Task: estimate the Boltzmann equation in PET-MAD, on a structure that the potential relaxed and DFT didn't result for cubic In$_4$AsP$_3$ (space group P-43m) (temperature: 300).
Answer: relative coherence contribution to the lattice thermal conductivity at 300 K (BTE, machine-learned potential) 0.46 %, MLIP-BTE ratio of four-phonon to total scattering for heat-conducting modes at T = 300 K 25.1 %, mean free path above which phonons carry half of the heat at 300 K (Boltzmann transport, machine-learned potential) 881.0 nm, MLIP lattice thermal conductivity in the a direction at 300 K from the phonon BTE 42.17 W m-1 K-1, κ$_L$ along b at 300 K (BTE, MLIP) 42.17 W m-1 K-1 and c-axis lattice thermal conductivity at 300 K from the Boltzmann transport equation with a machine-learned potential 42.17 W m-1 K-1

Task: estimate the Boltzmann equation in PET-MAD, on a structure that the potential relaxed and DFT didn't result for trigonal YHfONSe (space group P-3m1) (temperature: 300).
Answer: relative coherence contribution to the lattice thermal conductivity at 300 K (BTE, machine-learned potential) 1.75 %, MLIP-BTE ratio of four-phonon to total scattering for heat-conducting modes at T = 300 K 5.3 %, mean free path above which phonons carry half of the heat at 300 K (Boltzmann transport, machine-learned potential) 23.1 nm, MLIP lattice thermal conductivity in the a direction at 300 K from the phonon BTE 11.13 W m-1 K-1, κ$_L$ along b at 300 K (BTE, MLIP) 11.13 W m-1 K-1 and c-axis lattice thermal conductivity at 300 K from the Boltzmann transport equation with a machine-learned potential 3.84 W m-1 K-1

Q: What does Boltzmann equation in PET-MAD, on a structure that the potential relaxed and DFT didn't give for orthorhombic BaCu$_6$O$_4$ (space group Pnc2) (temperature: 300)?
A: The relative coherence contribution to the lattice thermal conductivity at 300 K (BTE, machine-learned potential) is 49.09 %, the MLIP-BTE ratio of four-phonon to total scattering for heat-conducting modes at T = 300 K is 18.5 %, the mean free path above which phonons carry half of the heat at 300 K (Boltzmann transport, machine-learned potential) is 6.8 nm, the MLIP lattice thermal conductivity in the a direction at 300 K from the phonon BTE is 0.69 W m-1 K-1, the κ$_L$ along b at 300 K (BTE, MLIP) is 0.66 W m-1 K-1 and the c-axis lattice thermal conductivity at 300 K from the Boltzmann transport equation with a machine-learned potential is 0.70 W m-1 K-1.

Task: estimate the Boltzmann equation in PET-MAD, on a structure that the potential relaxed and DFT didn't result for Mg2Ni3O8 (space group R-3m) (temperature: 300).
Answer: relative coherence contribution to the lattice thermal conductivity at 300 K (BTE, machine-learned potential) 1.17 %, MLIP-BTE ratio of four-phonon to total scattering for heat-conducting modes at T = 300 K 2.5 %, mean free path above which phonons carry half of the heat at 300 K (Boltzmann transport, machine-learned potential) 89.9 nm, MLIP lattice thermal conductivity in the a direction at 300 K from the phonon BTE 38.94 W m-1 K-1, κ$_L$ along b at 300 K (BTE, MLIP) 38.94 W m-1 K-1 and c-axis lattice thermal conductivity at 300 K from the Boltzmann transport equation with a machine-learned potential 11.62 W m-1 K-1

Q: What does Boltzmann equation in PET-MAD, on a structure that the potential relaxed and DFT didn't give for triclinic YScTe$_2$Se$_2$ (space group P-1) (temperature: 300)?
A: The relative coherence contribution to the lattice thermal conductivity at 300 K (BTE, machine-learned potential) is 18.09 %, the MLIP-BTE ratio of four-phonon to total scattering for heat-conducting modes at T = 300 K is 9.9 %, the mean free path above which phonons carry half of the heat at 300 K (Boltzmann transport, machine-learned potential) is 9.5 nm, the MLIP lattice thermal conductivity in the a direction at 300 K from the phonon BTE is 0.95 W m-1 K-1, the κ$_L$ along b at 300 K (BTE, MLIP) is 0.97 W m-1 K-1 and the c-axis lattice thermal conductivity at 300 K from the Boltzmann transport equation with a machine-learned potential is 0.93 W m-1 K-1.

Task: estimate the Boltzmann equation in PET-MAD, on a structure that the potential relaxed and DFT didn't result for rhombohedral GaAl$_3$N$_4$ (space group R3m) (temperature: 300, grain: 20).
Answer: relative coherence contribution to the lattice thermal conductivity at 300 K (BTE, machine-learned potential) 0.00 %, MLIP-BTE ratio of four-phonon to total scattering for heat-conducting modes at T = 300 K 2.0 %, mean free path above which phonons carry half of the heat at 300 K (Boltzmann transport, machine-learned potential) 157.1 nm, MLIP lattice thermal conductivity in the a direction at 300 K from the phonon BTE 166.69 W m-1 K-1, κ$_L$ along b at 300 K (BTE, MLIP) 166.69 W m-1 K-1 and c-axis lattice thermal conductivity at 300 K from the Boltzmann transport equation with a machine-learned potential 60.31 W m-1 K-1

Task: estimate the Boltzmann equation in PET-MAD, on a structure that the potential relaxed and DFT didn't result for LiGa3SnP4 (space group P3m1) (temperature: 300).
Answer: relative coherence contribution to the lattice thermal conductivity at 300 K (BTE, machine-learned potential) 0.53 %, MLIP-BTE ratio of four-phonon to total scattering for heat-conducting modes at T = 300 K 9.4 %, mean free path above which phonons carry half of the heat at 300 K (Boltzmann transport, machine-learned potential) 88.9 nm, MLIP lattice thermal conductivity in the a direction at 300 K from the phonon BTE 21.30 W m-1 K-1, κ$_L$ along b at 300 K (BTE, MLIP) 21.30 W m-1 K-1 and c-axis lattice thermal conductivity at 300 K from the Boltzmann transport equation with a machine-learned potential 3.25 W m-1 K-1

Q: What does Boltzmann equation in PET-MAD, on a structure that the potential relaxed and DFT didn't give for tetragonal GaIrTeO$_6$ (space group P4$_2$nm) (temperature: 300)?
A: The relative coherence contribution to the lattice thermal conductivity at 300 K (BTE, machine-learned potential) is 2.23 %, the MLIP-BTE ratio of four-phonon to total scattering for heat-conducting modes at T = 300 K is 5.4 %, the mean free path above which phonons carry half of the heat at 300 K (Boltzmann transport, machine-learned potential) is 53.6 nm, the MLIP lattice thermal conductivity in the a direction at 300 K from the phonon BTE is 15.36 W m-1 K-1, the κ$_L$ along b at 300 K (BTE, MLIP) is 15.36 W m-1 K-1 and the c-axis lattice thermal conductivity at 300 K from the Boltzmann transport equation with a machine-learned potential is 17.93 W m-1 K-1.

Q: What does Boltzmann equation in PET-MAD, on a structure that the potential relaxed and DFT didn't give for triclinic ScS$_2$ (space group P-1) (temperature: 300)?
A: The relative coherence contribution to the lattice thermal conductivity at 300 K (BTE, machine-learned potential) is 4.78 %, the MLIP-BTE ratio of four-phonon to total scattering for heat-conducting modes at T = 300 K is 7.5 %, the mean free path above which phonons carry half of the heat at 300 K (Boltzmann transport, machine-learned potential) is 12.5 nm, the MLIP lattice thermal conductivity in the a direction at 300 K from the phonon BTE is 4.81 W m-1 K-1, the κ$_L$ along b at 300 K (BTE, MLIP) is 4.03 W m-1 K-1 and the c-axis lattice thermal conductivity at 300 K from the Boltzmann transport equation with a machine-learned potential is 4.02 W m-1 K-1.

Q: What does Boltzmann equation in PET-MAD, on a structure that the potential relaxed and DFT didn't give for monoclinic BaPb$_2$Sc$_2$S$_6$ (space group C2/c) (temperature: 300)?
A: The relative coherence contribution to the lattice thermal conductivity at 300 K (BTE, machine-learned potential) is 53.01 %, the MLIP-BTE ratio of four-phonon to total scattering for heat-conducting modes at T = 300 K is 18.9 %, the mean free path above which phonons carry half of the heat at 300 K (Boltzmann transport, machine-learned potential) is 1.4 nm, the MLIP lattice thermal conductivity in the a direction at 300 K from the phonon BTE is 0.80 W m-1 K-1, the κ$_L$ along b at 300 K (BTE, MLIP) is 0.41 W m-1 K-1 and the c-axis lattice thermal conductivity at 300 K from the Boltzmann transport equation with a machine-learned potential is 0.57 W m-1 K-1.

Task: estimate the Boltzmann equation in PET-OMat, on a structure that the potential relaxed and DFT didn't result for Mg4VO5 (space group P-3m1) (temperature: 300).
Answer: relative coherence contribution to the lattice thermal conductivity at 300 K (BTE, machine-learned potential) 3.40 %, MLIP-BTE ratio of four-phonon to total scattering for heat-conducting modes at T = 300 K 8.2 %, mean free path above which phonons carry half of the heat at 300 K (Boltzmann transport, machine-learned potential) 17.6 nm, MLIP lattice thermal conductivity in the a direction at 300 K from the phonon BTE 20.86 W m-1 K-1, κ$_L$ along b at 300 K (BTE, MLIP) 20.86 W m-1 K-1 and c-axis lattice thermal conductivity at 300 K from the Boltzmann transport equation with a machine-learned potential 14.44 W m-1 K-1

Q: What does Boltzmann equation in PET-OMat, on a structure that the potential relaxed and DFT didn't give for tetragonal MoBO4 (space group I41/amd, No. 141) (temperature: 300)?
A: The relative coherence contribution to the lattice thermal conductivity at 300 K (BTE, machine-learned potential) is 0.99 %, the MLIP-BTE ratio of four-phonon to total scattering for heat-conducting modes at T = 300 K is 2.1 %, the mean free path above which phonons carry half of the heat at 300 K (Boltzmann transport, machine-learned potential) is 121.9 nm, the MLIP lattice thermal conductivity in the a direction at 300 K from the phonon BTE is 29.99 W m-1 K-1, the κ$_L$ along b at 300 K (BTE, MLIP) is 29.99 W m-1 K-1 and the c-axis lattice thermal conductivity at 300 K from the Boltzmann transport equation with a machine-learned potential is 54.57 W m-1 K-1.

Task: estimate the Boltzmann equation in PET-MAD, on a structure that the potential relaxed and DFT didn't result for rhombohedral LaMg$_2$SbO$_6$ (space group R3) (temperature: 300).
Answer: relative coherence contribution to the lattice thermal conductivity at 300 K (BTE, machine-learned potential) 6.72 %, MLIP-BTE ratio of four-phonon to total scattering for heat-conducting modes at T = 300 K 5.2 %, mean free path above which phonons carry half of the heat at 300 K (Boltzmann transport, machine-learned potential) 51.3 nm, MLIP lattice thermal conductivity in the a direction at 300 K from the phonon BTE 4.68 W m-1 K-1, κ$_L$ along b at 300 K (BTE, MLIP) 4.68 W m-1 K-1 and c-axis lattice thermal conductivity at 300 K from the Boltzmann transport equation with a machine-learned potential 4.26 W m-1 K-1

Task: estimate the Boltzmann equation in PET-MAD, on a structure that the potential relaxed and DFT didn't result for GeSi2 (space group Pmma) (temperature: 300).
Answer: relative coherence contribution to the lattice thermal conductivity at 300 K (BTE, machine-learned potential) 0.35 %, MLIP-BTE ratio of four-phonon to total scattering for heat-conducting modes at T = 300 K 5.7 %, mean free path above which phonons carry half of the heat at 300 K (Boltzmann transport, machine-learned potential) 238.1 nm, MLIP lattice thermal conductivity in the a direction at 300 K from the phonon BTE 53.65 W m-1 K-1, κ$_L$ along b at 300 K (BTE, MLIP) 52.19 W m-1 K-1 and c-axis lattice thermal conductivity at 300 K from the Boltzmann transport equation with a machine-learned potential 22.74 W m-1 K-1

Task: estimate the Boltzmann equation in PET-MAD, on a structure that the potential relaxed and DFT didn't result for tetragonal NaAgCdSnSe$_4$ (space group I-4) (temperature: 300).
Answer: relative coherence contribution to the lattice thermal conductivity at 300 K (BTE, machine-learned potential) 24.90 %, MLIP-BTE ratio of four-phonon to total scattering for heat-conducting modes at T = 300 K 33.7 %, mean free path above which phonons carry half of the heat at 300 K (Boltzmann transport, machine-learned potential) 3.7 nm, MLIP lattice thermal conductivity in the a direction at 300 K from the phonon BTE 0.49 W m-1 K-1, κ$_L$ along b at 300 K (BTE, MLIP) 0.49 W m-1 K-1 and c-axis lattice thermal conductivity at 300 K from the Boltzmann transport equation with a machine-learned potential 0.47 W m-1 K-1

Q: What does Boltzmann equation in PET-OMat, on a structure that the potential relaxed and DFT didn't give for monoclinic LiNiO$_2$ (space group C2/m) (temperature: 300)?
A: The relative coherence contribution to the lattice thermal conductivity at 300 K (BTE, machine-learned potential) is 3.22 %, the MLIP-BTE ratio of four-phonon to total scattering for heat-conducting modes at T = 300 K is 13.8 %, the mean free path above which phonons carry half of the heat at 300 K (Boltzmann transport, machine-learned potential) is 8.5 nm, the MLIP lattice thermal conductivity in the a direction at 300 K from the phonon BTE is 9.79 W m-1 K-1, the κ$_L$ along b at 300 K (BTE, MLIP) is 16.12 W m-1 K-1 and the c-axis lattice thermal conductivity at 300 K from the Boltzmann transport equation with a machine-learned potential is 4.81 W m-1 K-1.

Task: estimate the Boltzmann equation in PET-MAD, on a structure that the potential relaxed and DFT didn't result for cubic HfPtSi (space group F-43m) (temperature: 300).
Answer: relative coherence contribution to the lattice thermal conductivity at 300 K (BTE, machine-learned potential) 0.20 %, MLIP-BTE ratio of four-phonon to total scattering for heat-conducting modes at T = 300 K 7.6 %, mean free path above which phonons carry half of the heat at 300 K (Boltzmann transport, machine-learned potential) 162.5 nm, MLIP lattice thermal conductivity in the a direction at 300 K from the phonon BTE 31.13 W m-1 K-1, κ$_L$ along b at 300 K (BTE, MLIP) 31.13 W m-1 K-1 and c-axis lattice thermal conductivity at 300 K from the Boltzmann transport equation with a machine-learned potential 31.13 W m-1 K-1

Q: What does Boltzmann equation in PET-MAD, on a structure that the potential relaxed and DFT didn't give for orthorhombic CsSr$_2$I$_4$Cl (space group Cmcm) (temperature: 300)?
A: The relative coherence contribution to the lattice thermal conductivity at 300 K (BTE, machine-learned potential) is 17.50 %, the MLIP-BTE ratio of four-phonon to total scattering for heat-conducting modes at T = 300 K is 16.9 %, the mean free path above which phonons carry half of the heat at 300 K (Boltzmann transport, machine-learned potential) is 8.1 nm, the MLIP lattice thermal conductivity in the a direction at 300 K from the phonon BTE is 0.75 W m-1 K-1, the κ$_L$ along b at 300 K (BTE, MLIP) is 0.29 W m-1 K-1 and the c-axis lattice thermal conductivity at 300 K from the Boltzmann transport equation with a machine-learned potential is 0.46 W m-1 K-1.

Task: estimate the Boltzmann equation in PET-MAD, on a structure that the potential relaxed and DFT didn't result for tetragonal ZnGeTeO$_6$ (space group P4$_2$nm) (temperature: 300).
Answer: relative coherence contribution to the lattice thermal conductivity at 300 K (BTE, machine-learned potential) 2.64 %, MLIP-BTE ratio of four-phonon to total scattering for heat-conducting modes at T = 300 K 3.8 %, mean free path above which phonons carry half of the heat at 300 K (Boltzmann transport, machine-learned potential) 65.2 nm, MLIP lattice thermal conductivity in the a direction at 300 K from the phonon BTE 15.01 W m-1 K-1, κ$_L$ along b at 300 K (BTE, MLIP) 15.01 W m-1 K-1 and c-axis lattice thermal conductivity at 300 K from the Boltzmann transport equation with a machine-learned potential 17.32 W m-1 K-1

Task: estimate the Boltzmann equation in PET-MAD, on a structure that the potential relaxed and DFT didn't result for monoclinic La$_3$SbO$_3$ (space group C2/c) (temperature: 300).
Answer: relative coherence contribution to the lattice thermal conductivity at 300 K (BTE, machine-learned potential) 15.07 %, MLIP-BTE ratio of four-phonon to total scattering for heat-conducting modes at T = 300 K 7.5 %, mean free path above which phonons carry half of the heat at 300 K (Boltzmann transport, machine-learned potential) 16.4 nm, MLIP lattice thermal conductivity in the a direction at 300 K from the phonon BTE 1.67 W m-1 K-1, κ$_L$ along b at 300 K (BTE, MLIP) 3.71 W m-1 K-1 and c-axis lattice thermal conductivity at 300 K from the Boltzmann transport equation with a machine-learned potential 3.45 W m-1 K-1

Task: estimate the Boltzmann equation in PET-MAD, on a structure that the potential relaxed and DFT didn't result for trigonal YRhTeO$_6$ (space group P312) (temperature: 300).
Answer: relative coherence contribution to the lattice thermal conductivity at 300 K (BTE, machine-learned potential) 1.42 %, MLIP-BTE ratio of four-phonon to total scattering for heat-conducting modes at T = 300 K 3.1 %, mean free path above which phonons carry half of the heat at 300 K (Boltzmann transport, machine-learned potential) 47.4 nm, MLIP lattice thermal conductivity in the a direction at 300 K from the phonon BTE 14.35 W m-1 K-1, κ$_L$ along b at 300 K (BTE, MLIP) 14.35 W m-1 K-1 and c-axis lattice thermal conductivity at 300 K from the Boltzmann transport equation with a machine-learned potential 9.16 W m-1 K-1

Task: estimate the Boltzmann equation in PET-MAD, on a structure that the potential relaxed and DFT didn't result for triclinic ZnGa$_3$GeP$_5$ (space group P1) (temperature: 300).
Answer: relative coherence contribution to the lattice thermal conductivity at 300 K (BTE, machine-learned potential) 0.00 %, MLIP-BTE ratio of four-phonon to total scattering for heat-conducting modes at T = 300 K 11.0 %, mean free path above which phonons carry half of the heat at 300 K (Boltzmann transport, machine-learned potential) 428.0 nm, MLIP lattice thermal conductivity in the a direction at 300 K from the phonon BTE 51.21 W m-1 K-1, κ$_L$ along b at 300 K (BTE, MLIP) 49.72 W m-1 K-1 and c-axis lattice thermal conductivity at 300 K from the Boltzmann transport equation with a machine-learned potential 50.39 W m-1 K-1

Task: estimate the Boltzmann equation in PET-MAD, on a structure that the potential relaxed and DFT didn't result for tetragonal CuInTe$_2$ (space group I-42d) (temperature: 300).
Answer: relative coherence contribution to the lattice thermal conductivity at 300 K (BTE, machine-learned potential) 1.62 %, MLIP-BTE ratio of four-phonon to total scattering for heat-conducting modes at T = 300 K 19.4 %, mean free path above which phonons carry half of the heat at 300 K (Boltzmann transport, machine-learned potential) 136.5 nm, MLIP lattice thermal conductivity in the a direction at 300 K from the phonon BTE 8.66 W m-1 K-1, κ$_L$ along b at 300 K (BTE, MLIP) 8.66 W m-1 K-1 and c-axis lattice thermal conductivity at 300 K from the Boltzmann transport equation with a machine-learned potential 8.26 W m-1 K-1
Experiment gives it a thermal conductivity of 4.9 W/(m K) (chalcopyrite, 300 K) and a thermal conductivity of 6.2 W/(m K) (295 K).

Task: estimate the Boltzmann equation in PET-MAD, on a structure that the potential relaxed and DFT didn't result for Ba2SrC4N2 (space group P21/c) (temperature: 300).
Answer: relative coherence contribution to the lattice thermal conductivity at 300 K (BTE, machine-learned potential) 14.07 %, MLIP-BTE ratio of four-phonon to total scattering for heat-conducting modes at T = 300 K 19.0 %, mean free path above which phonons carry half of the heat at 300 K (Boltzmann transport, machine-learned potential) 14.6 nm, MLIP lattice thermal conductivity in the a direction at 300 K from the phonon BTE 1.61 W m-1 K-1, κ$_L$ along b at 300 K (BTE, MLIP) 1.43 W m-1 K-1 and c-axis lattice thermal conductivity at 300 K from the Boltzmann transport equation with a machine-learned potential 1.80 W m-1 K-1